B$_8$CrMo in C2/m, No. 12 by PET-OMat-S (machine-learned potential) (remark: without LO-TO splitting) → maximum zone-center phonon frequency (no LO-TO splitting) 867 cm-1
AlBAs2 in R3m, on the lattice of AlBP2 by MACE-MPA-0 (machine-learned potential) (remark: without LO-TO splitting) → maximum zone-center phonon frequency (no LO-TO splitting) 542 cm-1
O$_4$SiZr in P$\bar{6}$m2, No. 187 by DFT-PBEsol (remark: without LO-TO splitting) → maximum zone-center phonon frequency (no LO-TO splitting) 1174 cm-1; vs experiment: O4SiZr (zircon, tetragonal, I41/amd): highest zone-centre phonon = 1008 cm⁻¹ (Raman spectroscopy)
BiSbSe2Te in R3m by PBE+D3(BJ) (remark: without LO-TO splitting) → maximum zone-center phonon frequency (no LO-TO splitting) 177 cm-1; vs experiment: highest zone-centre phonon = 186.6 cm⁻¹ (5 K, polarised Raman scattering)
Al$_6$NiRu in P$\bar{6}$m2, No. 187 by PET-OMat-S (machine-learned potential) (remark: without LO-TO splitting) → maximum zone-center phonon frequency (no LO-TO splitting) 397 cm-1
OZn by DFT-PBEsol (remark: without LO-TO splitting) → maximum zone-center phonon frequency (no LO-TO splitting) 531 cm-1; vs experiment: highest zone-centre phonon = 552 cm⁻¹ (the silent B1 mode, at 10 K, by inelastic neutron scattering, on a single crystal)
Bi$_2$Te$_3$, sheet, +2% in-plane biaxial strain by DFT-PBE (remark: without LO-TO splitting) → maximum zone-center phonon frequency (no LO-TO splitting) 134 cm-1
Li2IrGa in F-43m by DFT-PBEsol (remark: without LO-TO splitting) → maximum zone-center phonon frequency (no LO-TO splitting) 447 cm-1
tetragonal C$_2$Sr, -1.5% uniaxial deformation along [110] by DFT-PBE (remark: without LO-TO splitting) → maximum zone-center phonon frequency (no LO-TO splitting) 1860 cm-1; vs experiment: unstrained C2Sr (I4/mmm): highest zone-centre phonon = 1850 cm⁻¹ (powder)
Si$_2$Zr in Fddd, No. 70 by CHGNet 0.3.0 (machine-learned potential) (remark: without LO-TO splitting) → maximum zone-center phonon frequency (no LO-TO splitting) 297 cm-1
Ga$_2$V in P6$_4$22, No. 181 by DFT-PBEsol (remark: without LO-TO splitting) → maximum zone-center phonon frequency (no LO-TO splitting) 295 cm-1
MoSi2-type Hf2Cu in I4/mmm, -0.8% biaxial strain in the (001) plane by DFT-PBEsol (remark: without LO-TO splitting) → maximum zone-center phonon frequency (no LO-TO splitting) 162 cm-1
anti-ReO3 Cu$_3$N, -1.2% uniaxial deformation along [001] by DFT-PBEsol (remark: without LO-TO splitting) → maximum zone-center phonon frequency (no LO-TO splitting) 727 cm-1; vs experiment: Cu3N (cubic anti-ReO3, Pm-3m): highest zone-centre phonon = 629.1 cm⁻¹ (film, FTIR reflectivity and transmissivity)
AlBi₂FeO₆ in R3 by DFT-PBE (remark: not the ground state; without LO-TO splitting) → maximum zone-center phonon frequency (no LO-TO splitting) 652 cm-1
As$_5$GaIn$_6$P$_2$ in R3m, No. 160 by PET-MAD-S 1.6 (machine-learned potential) (remark: without LO-TO splitting) → maximum zone-center phonon frequency (no LO-TO splitting) 322 cm-1
ordered HgSe$_{0.5}$Te$_{0.5}$ in R3m, No. 160 by r2SCAN+rVV10 (remark: without LO-TO splitting) → maximum zone-center phonon frequency (no LO-TO splitting) 164 cm-1
K$_4$O$_6$SbTa in P3, No. 143, -4.5% uniaxial deformation along [0001] by SevenNet-l3i5+D3(BJ) (machine-learned potential) (remark: without LO-TO splitting) → maximum zone-center phonon frequency (no LO-TO splitting) 786 cm-1
O$_4$SiTi in Cmmm, No. 65, -2.25% [100] uniaxial strain, lateral dimensions fixed by DFT-PBE (remark: without LO-TO splitting) → maximum zone-center phonon frequency (no LO-TO splitting) 853 cm-1
O$_6$PbSrTi$_2$ in Pmm2, No. 25, shear strain of +4.5% between the [001] and [100] directions by DFT-PBEsol (remark: without LO-TO splitting) → maximum zone-center phonon frequency (no LO-TO splitting) 716 cm-1
Ga$_2$N$_3$Sc in P3m1, No. 156, keeping the ScIn$_2$N$_3$ lattice by DFT-PBEsol (remark: without LO-TO splitting) → maximum zone-center phonon frequency (no LO-TO splitting) 540 cm-1
O$_2$PbSn in P4mm, No. 99 by SevenNet-l3i5+D3(BJ) (machine-learned potential) (remark: without LO-TO splitting) → maximum zone-center phonon frequency (no LO-TO splitting) 426 cm-1
AlGaAsN in I212121 by PET-OMat-S (machine-learned potential) (remark: without LO-TO splitting) → maximum zone-center phonon frequency (no LO-TO splitting) 598 cm-1
ordered Sn$_{0.25}$Si$_{0.25}$Ge$_{0.5}$ in P$\bar{4}$m2, No. 115, -3% uniaxial deformation along [100] by PET-MAD-S 1.6 (machine-learned potential) (remark: without LO-TO splitting) → maximum zone-center phonon frequency (no LO-TO splitting) 380 cm-1
Cl$_2$Pb, sheet, +3% in-plane biaxial strain by DFT-PBEsol (remark: without LO-TO splitting) → maximum zone-center phonon frequency (no LO-TO splitting) 171 cm-1
ordered HgTe$_{0.5}$S$_{0.5}$ in P$\bar{4}$m2, No. 115, keeping the Cd$_2$TeS lattice by DFT-PBE (remark: without LO-TO splitting) → maximum zone-center phonon frequency (no LO-TO splitting) 204 cm-1
tetragonal SiS2 in I-42d, -4.5% uniaxial strain along [100] by DFT-r2SCAN (remark: without LO-TO splitting) → maximum zone-center phonon frequency (no LO-TO splitting) 548 cm-1; vs experiment: unstrained SiS2 (bulk chain structure of edge-sharing tetrahedra, Ibam): highest zone-centre phonon = 630 cm⁻¹ (Raman)
Bi$_2$GeTe$_4$, sheet by MACE-MPA-0 (machine-learned potential) (remark: without LO-TO splitting) → maximum zone-center phonon frequency (no LO-TO splitting) 189 cm-1
hexagonal BN, +1% uniaxial deformation along [11$\bar{2}$0] by GFN1-xTB (tight binding) (remark: without LO-TO splitting) → maximum zone-center phonon frequency (no LO-TO splitting) 1242 cm-1; vs experiment: unstrained BN (hexagonal, AA' stacking, P63/mmc): highest zone-centre phonon = 1367 cm⁻¹ (infrared spectroscopy)
CdTe, +2.4% (001) biaxial strain, out-of-plane dimension fixed by bond-order (force field) (remark: without LO-TO splitting) → maximum zone-center phonon frequency (no LO-TO splitting) 174 cm-1; vs experiment: unstrained CdTe (F-43m): highest zone-centre phonon = 141 cm⁻¹ (Raman scattering)
GaLuO$_3$ in Cm, No. 8 by MACE-MPA-0+D3(BJ) (machine-learned potential) (remark: doubtful: the cells may differ in a second way, such as a distortion that only some of them made, so their differences needn't come from the stated change; without LO-TO splitting) → maximum zone-center phonon frequency (no LO-TO splitting) 654 cm-1
MoPt$_4$RuSi$_6$ in Pm, No. 6 by PET-OMat-S (machine-learned potential) (remark: without LO-TO splitting) → maximum zone-center phonon frequency (no LO-TO splitting) 420 cm-1
CoPt2Ni in Cmmm by PET-OMat-S (machine-learned potential) (remark: without LO-TO splitting) → maximum zone-center phonon frequency (no LO-TO splitting) 244 cm-1